Simulation summary

r²SCAN gives Ag2 Li1 P2 Yb1 (space group P-3m1, No. 164) a calculated energy gap of 0.00 eV.

r²SCAN gives Pb2 S1 Te1 (space group P-1, No. 2) a calculated energy gap of 0.91 eV.

LAK predicts that NaRuFeP2 (space group F222) (I-4m2 order) has a calculated energy gap of 0.00 eV.

r²SCANh predicts that Mg3N2 (space group P-3m1) (+3% biaxial strain in the (11-20) plane, other dimensions held) has a calculated energy gap of 2.57 eV. Measurements on unstrained Mg3N2 (anti-bixbyite, Ia-3) find a band gap of 2.8 eV.

HSEsol gives Br2 I2 Rb2 Sn1 (space group I4/mmm, No. 139) a calculated energy gap of 1.48 eV.

PBEsol predicts that Co3Ni5Si4 (space group P3m1) has a calculated energy gap of 0.00 eV.

DD-RSH-CAM gives strontium zirconium oxide (space group R3c, No. 161) a calculated energy gap of 6.47 eV.

DSH gives CdNb2O6 (space group C2/m) (-1.2% biaxial strain in the (001) plane) a calculated energy gap of 5.93 eV.

DSH gives Ruddlesden-Popper Ba2SnO4 (space group I4/mmm) a calculated energy gap of 5.63 eV.

r²SCAN predicts that CuVF6 (space group R-3) (on the lattice of CrVF6) has a calculated energy gap of 0.35 eV.

PBEsol gives As3 Ga1 In2 (space group C2/m, No. 12) a calculated energy gap of 0.00 eV.

rSCAN gives MoWPt4Si6 (space group Pm) (-2% biaxial strain in the (001) plane) a calculated energy gap of 0.00 eV.

HSE06 predicts that rosiaite-type nickel antimonate (P = 6 GPa) has a calculated energy gap of 3.52 eV. In experiments on NiSb2O6 (tetragonal trirutile, P42/mnm), the band gap is 3.2 eV (powder, nanostructure, UV-vis absorption).

PBEsol gives YAlN2 (space group C2/m) a calculated energy gap of 0.97 eV.

LDA (VWN) predicts that Ga1 Mg4 Zn1 (space group P4/mmm, No. 123) (under uniaxial strain of +3% in the [100] direction) has a calculated energy gap of 0.00 eV.

r²SCAN+D3(BJ) gives As5 Ga1 (space group Cc, No. 9) (P = 8 GPa) a calculated energy gap of 0.00 eV.

DSH gives Mg2Cu4SiGeS6Se2 (space group Cm) (at 15 GPa) a calculated energy gap of 2.41 eV.

HSE06+D3(BJ) gives S1 Ta1 Te3 Ti1 (space group P3m1, No. 156) a calculated energy gap of 0.00 eV.

LDA gives SrY2Te4 (space group P2/m) a calculated energy gap of 0.57 eV.

PBEsol predicts that HfSe (space group P63/mmc) has a calculated energy gap of 0.00 eV.

LDA predicts that Ta2NbRu3 (space group P4/mmm) (at 10 GPa) has a calculated energy gap of 0.00 eV.

LDA gives PbZnTe2 (space group R3m) (+2% biaxial strain in the (0001) plane) a calculated energy gap of 0.46 eV.

HSE06 predicts that Cl1 Co1 Se1 (space group C2/m, No. 12) has a calculated energy gap of 2.15 eV.

PBEsol+DMFT predicts that Pt7 Rh2 (space group Fmmm, No. 69) (in the Co2Pt7 lattice) has a calculated energy gap of 0.00 eV.